r²SCAN+rVV10 gives CrNbTaBa$_3$O$_9$ [P3m1, trigonal] a DOS within ~0.4 eV of E$_F$ of 0.136 states/eV per atom, a spin polarisation in the vicinity of the Fermi level of -87.28 % and a largest local magnetic moment (spin contribution) of 2.358 μB.
DFT-r2SCAN gives ZnCN$_2$ [I$\bar{4}$2d, tetragonal] a calculated E$_{gap}$ of 3.86 eV. In experiments on it, the band gap is 4.32 eV (indirect gap).
r²SCAN+rVV10 gives Nb on the Hf site (NbHf) in Al$_5$Cr$_2$Hf [C2/m, monoclinic] (1 out of 4) (remark: doubtful: the cells may be in different spin or electronic states, so their differences needn't come from the stated change) an energy of substitution of -3.74 eV.
MS-B86bl gives the (10-10) surface of Pd5Zn [P-62m] (12.3 Å film) (remark: doubtful: it includes the strain energy of another functional's geometry) an E$_{surf}$ of 1.71 J/m2.
HSE12 gives the (1 0 0) surface of Ni$_6$SbTe$_2$ [I4mm, tetragonal] (7.5 Å thick layer) (remark: doubtful: it includes the strain energy of another functional's geometry) an E$_{surf}$ of 1.09 J/m2.
DFT-PBEsol gives the (1 0 1) surface of AgAu$_4$Mn [P4/mmm, tetragonal] (9.4 Å thick layer) (remark: not the ground state) a largest local magnetic moment (spin contribution) of 4.038 μB.
DFT-HSE06 gives Sn on the Si site (SnSi) (next to 2 Co, 2 Ni and 6 Si) in Ni$_2$Co$_2$RuSi$_{10}$ [I4/mmm, tetragonal] (10% Sn doping) a DOS within ~0.4 eV of E$_F$ of 0.243 states/eV per atom.
DFT-r2SCAN gives In$_2$PdCa [Cmcm, orthorhombic] a formation energy from the elements of -0.72 eV/atom.
DFT-HSE06 gives a neutral missing In atom (VIn) (site 4 of 7) in In$_7$As$_3$Sb$_4$ [Cm, monoclinic] (supercell of 42 atoms) (remark: doubtful: the moment doesn't fit the electron count, so bands are partly filled on this k-mesh) a calculated E$_{LUMO}$ − E$_{HOMO}$ of 0.000 eV, a total magnetic moment per cell of 0.502 μB and a largest local magnetic moment (spin contribution) of 0.086 μB.
r²SCAN+SOC gives Re on the Pd site (RePd) (site 2 of 2) in TiAl3-type InPd$_3$ [I4/mmm, tetragonal] (1 out of 24) a DOS within ~0.4 eV of E$_F$ of 0.538 states/eV per atom.
DFT-HSE06 predicts that InK$_6$Te$_4$Cl [P6$_3$mc, hexagonal] has a calculated maximum gap around the Fermi energy of 2.873 eV and a calculated E$_{LUMO}$ − E$_{HOMO}$ of 2.873 eV.
TM predicts that Ga$_2$Zn$_3$Ag$_2$ [C2/m, monoclinic] has a DOS within ~0.2 eV of E$_F$ of 0.291 states/eV per atom.
DFT-PBEsol predicts that Li on the In site (LiIn) in chalcopyrite InCuS$_2$ [I$\bar{4}$2d, tetragonal] (12.5% Li doping) has a calculated maximum gap around the Fermi energy of 0.259 eV and a calculated E$_{LUMO}$ − E$_{HOMO}$ of 0.000 eV. Experiment gives undoped InCuS2 (I-42d) a band gap of 1.5 eV (optical absorption and thermoreflectance).
DFT-PBEsol gives In on the Al site (InAl) (next to 6 Al, 3 Co, 2 Ni and 3 Rh) in Al$_3$NiCoRh [P3m1, trigonal] (5.56% In doping) (remark: doubtful) a total magnetic moment per cell of 3.245 μB.
DFT-PBEsol gives the (0001) surface of ZrFe$_6$Ge$_4$ [R$\bar{3}$m, rhombohedral] (19.7 Å thick layer) (remark: not the ground state) an E$_{vac}$ − E$_F$ of 4.99 eV.
SCAN+rVV10 gives Pb on the Nb site (PbNb) in layered NbLiO$_2$ (1 out of 8) (remark: doubtful: it includes the strain energy of another functional's geometry) an energy of substitution of 8.09 eV.
DFT-HSE06 gives a neutral missing O atom (VO) (next to 2 Cd and 2 Zn) in ZnCdO$_2$ [Cmmm, orthorhombic] (supercell size: 32 atoms, reference: pure elements) (remark: doubtful: it includes the strain energy of another functional's geometry) an energy of formation of 2.73 eV.
rev-vdW-DF2 predicts that a (100) film of La2Pd2Sn (about 12 Å thick (on the ordered crystal's own axes), with Lu for the outermost La) has a DOS within ~0.2 eV of E$_F$ of 0.459 states/eV per atom.
DFT (LDA) predicts that a neutral missing Pd atom (VPd) in Ga$_3$PdSc$_4$ [Pmm2, orthorhombic] (supercell size: 32 atoms, reference: pure elements) (remark: doubtful: it includes the strain energy of another functional's geometry) has an energy of formation of 2.71 eV.
DFT-PBEsol gives a (100) film of Bi$_3$Pd$_2$Sr$_2$ (~11 Å thick, indexed on the ordered crystal's axes, outermost Bi replaced by Sb) a nearest-neighbor distance averaged over all atoms of 2.824 Å, a thickness between the outermost atoms of 8.165 Å and a substituent–host NN distance in the slab of 2.615 Å.
DFT-PBEsol gives Cd on the Nb site (CdNb) in C15 Cr$_2$Nb [Fd$\bar{3}$m, cubic] (1 out of 8) an energy of substitution of 1.17 eV.
DFT-PBEsol gives the (100) surface of WRh3 [I4/mmm] (7.6 Å film) a DOS within ~0.2 eV of E$_F$ of 1.020 states/eV per atom.
SevenNet-l3i5 (machine-learned potential) gives the (100) surface of YVGe [P4/nmm] (9.6 Å film) an E$_{surf}$ of 1.40 J/m2.
DFT-PBEsol predicts that neutral interstitial N ($\mathrm{N_{i}}$) in Al$_3$Ta$_4$ [P6/mmm, hexagonal] (supercell of 28 atoms) has a DOS within ~0.4 eV of E$_F$ of 0.662 states/eV per atom.